1. YAsO4 in P4/nbm: r²SCAN density 5.43 g/cm³, energy above competing phases 50 meV/atom, cohesive energy 5.60 eV/atom [experiment: YAsO4 (chernovite, I41/amd): density 4.87 g/cm³]
2. Al2C35OSi34 in Amm2: r²SCAN shear modulus 193 GPa, Young's modulus 449 GPa
3. LiSr2SbTe in P63/mmc, (10-10) surface: r2SCAN+rVV10 ionization potential 3.65 eV
4. NbO5V in P4/n: r2SCAN+rVV10 magnetic moment 0.00 μB/atom
5. N5Sc5Si in P4/mmm: r²SCAN bulk modulus 199 GPa
6. As6In2Sr9Te3 in Pmmn, neutral V_Te, Te-rich: r2SCAN+rVV10 formation energy 3.92 eV
7. RbScSeTe in R3m: r2SCAN+rVV10 formation energy -1.66 eV/atom
8. rhombohedral CuLaO3: r²SCAN volume 11.5 Å³/atom [experiment: volume 11.54 Å³/atom (diffraction)]
9. Li3NbSe4 in Pna21, (2 1 0) face: r²SCAN surface energy 0.24 J/m2
10. Mo2O6W in P42/mnm: r2SCAN+U+rVV10 bulk modulus 225 GPa
11. Bi4Fe8O19 in P2/m: r2SCAN+U largest atomic moment 3.92 μB, magnetisation 0.00 T, lead of parallel spins over the best other order -169 meV per magnetic atom
12. needle-like SrHfSe3 in Pnma: HSE calculated least direct gap 1.78 eV, calculated band gap with spin-orbit coupling 1.58 eV
13. Ag14Sb12O37 in R-3: r²SCAN magnetic moment 0.00 μB/atom
14. Al13MgNaTe20 in P1, neutral V_Al, Al-rich: r2SCAN+rVV10 formation energy 1.89 eV
15. PdAu6Tl in I4/mmm, (001) surface, slab: large: r²SCAN adsorption energy of H by r2SCAN 0.05 eV, adsorption energy of O by r2SCAN 1.52 eV, adsorption energy of H less that of O by r2SCAN -1.47 eV
16. CsNb3O6 in Cm, (0 0 1) face: r2SCAN+rVV10 (remark: may be polar) surface energy 0.55 J/m2
17. Ac2GaLaN3 in P21: r²SCAN shear modulus 48 GPa, Young's modulus 124 GPa
18. TaNi2Se2 in Pnma: r2SCAN+rVV10 formation energy -0.57 eV/atom
19. C3ScZr2 in C2/m: GGA-PBEsol density 5.78 g/cm³, energy above competing phases 82 meV/atom, states at Fermi level 0.34 per eV per atom
20. monoclinic GaAlO3 in C2/m: HSE06 with spin-orbit coupling where it matters, at 300 K density-of-states mass of the electrons in HSE06 0.35 mₑ
21. Nb5O13Rb in P2/c: r²SCAN magnetic moment 0.00 μB/atom
22. KS9 in C2: HSE calculated least direct gap 2.56 eV
23. ordered ThTe1.5Se1.5 in Pm: HSE calculated least direct gap 1.25 eV, calculated band gap with spin-orbit coupling 0.85 eV
24. AgO6SbTe in P-31c, (0001) face: r²SCAN ionization potential 6.02 eV
25. Ga2P2HF in Pmn21: r2SCAN+rVV10 formation energy -0.87 eV/atom
26. AlInO3 in R-3: G0W0 from r2SCAN (with r2SCAN's spin-orbit coupling added) calculated least direct gap by G0W0 with spin-orbit coupling 5.30 eV, calculated excess of the least direct gap over the band gap by G0W0 with spin-orbit coupling 0.21 eV
27. LiAl2O2N in Cmc21: r2SCAN+rVV10 density 2.94 g/cm³, energy above competing phases 34 meV/atom, cohesive energy 5.80 eV/atom
28. GeHf in P63/mmc, Ga in dilute solid solution: r²SCAN heat of solution of Ga 0.82 eV, heat of solution of Ga at saturation 1.11 eV, change of volume by one atom of Ga 0.6 Å³, excess of the heat at saturation over that from the element 0.29 eV
29. LiUO2(AsO4)·4H2O in P4/n: HSE calculated least direct gap 5.02 eV, calculated band gap with spin-orbit coupling 4.63 eV
30. In3SeTe4 in R-3m: r2SCAN+rVV10 magnetic moment 0.00 μB/atom
31. ZnIn2SnN4 in Pmn21: r2SCAN+rVV10 density 6.77 g/cm³, energy above competing phases 6 meV/atom, cohesive energy 3.83 eV/atom
32. Ir2S2SnTe in P21: HSE calculated least direct gap 1.08 eV